Computed values

According to r2SCAN, KAgZnS2 [I-4m2] has an electronic permittivity by r2SCAN of 5.15. At the r2SCAN level, orthorhombic Sc2YSe3I3 [Pmmn] shows an electronic permittivity by r2SCAN of 5.74. At the r2SCAN level, NaAgTe [Pnma] shows an electronic permittivity by r2SCAN of 7.82. At the r2SCAN level, Sr2ScO3Cl [P4/nmm] shows an electronic permittivity by r2SCAN of 3.59. In experiments on Cu2Te (hexagonal, P6/mmm), the electronic permittivity is 17. At the r2SCAN level, antifluorite dicopper telluride shows an electronic permittivity by r2SCAN of 20.09. In experiments on GaSe (P63/mmc), the electronic permittivity is 5.76 (hexagonal, along c). According to r2SCAN, 2H beta-gallium monoselenide has an electronic permittivity by r2SCAN of 7.02. According to r2SCAN, monoclinic Au2RbCs4Cl3 [P2/m] has an electronic permittivity by r2SCAN of 3.59. At the r2SCAN level, rhombohedral LiGeBr3 [R3c] shows an electronic permittivity by r2SCAN of 4.16. At the r2SCAN level, tetragonal Na2KBP2 [I4/mmm] shows an electronic permittivity by r2SCAN of 4.23. At the r2SCAN level, trigonal GaAsCl [P-3m1] shows an electronic permittivity by r2SCAN of 6.17. At the r2SCAN level, trigonal Al2K2As2O7 [P-3m1] shows an electronic permittivity by r2SCAN of 2.73. At the r2SCAN level, monoclinic SnSrSe2 [P2_1/m] shows an electronic permittivity by r2SCAN of 11.13. At the r2SCAN level, tetragonal thorium nitride bromide [P4/nmm] shows an electronic permittivity by r2SCAN of 5.71. According to r2SCAN, orthorhombic Rb2SiP2 [Ibam] has an electronic permittivity by r2SCAN of 4.98. According to r2SCAN, orthorhombic ZnBa2Sb2 [Ibam] has an electronic permittivity by r2SCAN of 10.16. According to r2SCAN, tetragonal Cs2GeBr2F4 [I4/mmm] has an electronic permittivity by r2SCAN of 2.61. As measured, KNbO3 (Amm2) has an electronic permittivity of 4.5 (single crystal, at 1060 nm, square of refractive index at 1.06 um). According to r2SCAN, rhombohedral potassium metaniobate [R-3] has an electronic permittivity by r2SCAN of 3.54. Measurements on LiI (phase not stated) find an electronic permittivity of 3.8 (from n squared). At the r2SCAN level, LiI [P63mc] shows an electronic permittivity by r2SCAN of 3.07. According to r2SCAN, monoclinic PbBa2O3 [Cm] has an electronic permittivity by r2SCAN of 4.80. At the r2SCAN level, triclinic ordered In0.5Ga0.5S [P-1] shows an electronic permittivity by r2SCAN of 7.52. At the r2SCAN level, KAlTe2 [I4/mcm] shows an electronic permittivity by r2SCAN of 5.71. According to r2SCAN, orthorhombic AuK2Sb [Cmcm] has an electronic permittivity by r2SCAN of 6.99. In the lab, MoO3 (Pnma) shows an electronic permittivity of 5 (300 K, average over directions). According to r2SCAN, rhombohedral molybdic anhydride [R3c] has an electronic permittivity by r2SCAN of 5.23. According to r2SCAN, rhombohedral GaBiO3 [R3c] has an electronic permittivity by r2SCAN of 5.52. At the r2SCAN level, tetragonal indium antimonate [I4_1md] shows an electronic permittivity by r2SCAN of 4.23. According to r2SCAN, monoclinic TlCsC4O4 [Cm] has an electronic permittivity by r2SCAN of 3.18. At the r2SCAN level, AgSCN [R3m] shows an electronic permittivity by r2SCAN of 3.36. In experiments on AlPO4 (P3121), the electronic permittivity is 2.35 (along c, optical value quoted from Weber's handbook). At the r2SCAN level, berlinite (aluminium orthophosphate) [P3_121] shows an electronic permittivity by r2SCAN of 2.32. According to r2SCAN, tetragonal MgLi2H4 [I4/mmm] has an electronic permittivity by r2SCAN of 3.52. At the r2SCAN level, orthorhombic TiCa2O4 [Pbca] shows an electronic permittivity by r2SCAN of 4.56. At the r2SCAN level, NH4In2I3 [P-42m] shows an electronic permittivity by r2SCAN of 5.76. At the r2SCAN level, scheelite-type lutetium orthoarsenate shows an electronic permittivity by r2SCAN of 3.79.